compound & symmetry & system & experiment & theory & result \\
\hline
cubic HfCr$_{2}$ & Fd-3m & - & - & PBEsol & B$_{0}$ 206 GPa \\
orthorhombic LaYScGaC & Pmm2 & superlattice, 2/2 stacking & - & PBEsol & calculated density 5.360 g/cc; mean nearest-neighbour distance 2.526 Å; lattice constant a 4.488 Å; b-axis length 4.872 Å; cell parameter along the c axis 10.04 Å; average bond length from Y to its 2 closest atoms 2.411 Å \\
tetragonal PtAg$_{5}$ & P4/mmm & - & - & vdW-DF3-opt1 & electronic DOS in a window of about ±0.4 eV centered on the Fermi energy 0.363 states/eV per atom \\
hexagonal RbInAsH & P6$_{3}$mc & - & - & r²SCAN & V/N 26.5 A^3/atom \\
cubic MnCoPtAl & F-43m & - & - & PBEsol & electronic DOS in a window of about ±0.4 eV centered on the Fermi energy 0.337 states/eV per atom; spin polarization near the Fermi level 33.69 %; maximum site-projected spin moment 3.360 μB \\
1T-TaSe2 & P-3m1 & - & TaSe2 (phase not stated): bulk modulus 44 GPa & r²SCAN+D3(BJ) & B$_{0}$ 43 GPa \\
LaYC4 & P4/mmm & 1 + 1 superlattice & - & PBEsol & electronic DOS in a window of about ±0.4 eV centered on the Fermi energy 0.304 states/eV per atom \\
monoclinic Ti$_{6}$TaNb & P2$_{1}$/m & superlattice, 2/2 stacking & - & r²SCAN & electronic DOS in a window of about ±0.4 eV centered on the Fermi energy 1.229 states/eV per atom \\
Ca2Sn2AsP & P4mm & - & - & LDA & calculated band-gap energy 0.00 eV \\
trigonal NaAlTe$_{2}$ & P-3m1 & - & - & vdW-DF2 & formation enthalpy -0.65 eV atom⁻¹ \\
rhombohedral CrMoGe$_{2}$O$_{4}$ & R-3m & superlattice, 1/1 stacking & - & r²SCAN & V/N 11.9 A^3/atom \\
hexagonal SrCuP & P-6m2 & - & - & rMS-RPBEl & V/N 21.3 A^3/atom \\
HfZrTeSe & Pm & 1 + 1 superlattice & - & HSE06 & V/N 22.2 A^3/atom \\
tetragonal Pt$_{2}$NiGa & I4/mmm & - & - & optB88-vdW & total magnetic moment per atom 0.09 μ_B/atom \\
orthorhombic ZrTiGe$_{2}$ & Pmma & - & - & WC & electronic DOS in a window of about ±0.4 eV centered on the Fermi energy 0.550 states/eV per atom \\
CaIrO3-type NaZnF$_{3}$ & - & - & bulk modulus 69.88 GPa (synchrotron X-ray diffraction in a diamond anvil cell) & MACE-MPA-0 (machine-learned potential) & B$_{0}$ 57 GPa \\
orthorhombic Sc$_{3}$TiNiPt & Pmma & superlattice, 2/2 stacking & - & MACE-MPA-0 (machine-learned potential) & formation enthalpy -0.53 eV atom⁻¹ \\
Cs2AgCuTe2 & P-6m2 & - & - & HSE06 & lattice constant a 4.705 Å; cell parameter along the c axis 11.34 Å; calculated density 5.288 g/cc; mean nearest-neighbour distance 3.116 Å; average bond length from Cs to its 12 closest atoms 3.927 Å \\
monoclinic SrCaPd$_{4}$Al$_{2}$ & P2$_{1}$/m & superlattice, 2/2 stacking & - & PBEsol & electronic DOS in a window of about ±0.4 eV centered on the Fermi energy 0.386 states/eV per atom \\
orthorhombic PbSiGe$_{6}$C$_{2}$ & Pmm2 & superlattice, 2/2 stacking & - & SevenNet-l3i5 (machine-learned potential) & formation enthalpy 0.35 eV atom⁻¹ \\
tetragonal K$_{2}$AgF$_{5}$ & P4/mmm & - & - & PET-MAD-S 1.6 (machine-learned potential) & single-crystal elastic constant C44 0.56 GPa; highest Γ-point phonon frequency of the simulation cell 548.6 cm⁻¹; Poisson's ratio ν$_{H}$ in the Hill approximation 0.414 \\
triclinic AgFeCl$_{3}$I & P1 & - & - & HSE06 & maximum site-projected spin moment 3.967 μB \\
orthorhombic Fe$_{2}$CoNi$_{2}$Ir$_{7}$ & Cmm2 & superlattice, 2/2 stacking & - & HSE06 & calculated band-gap energy 0.00 eV \\
Sc4AuCuAgCd & R-3m & 2 + 2 superlattice & - & PBEsol & electronic DOS in a window of about ±0.4 eV centered on the Fermi energy 0.924 states/eV per atom \\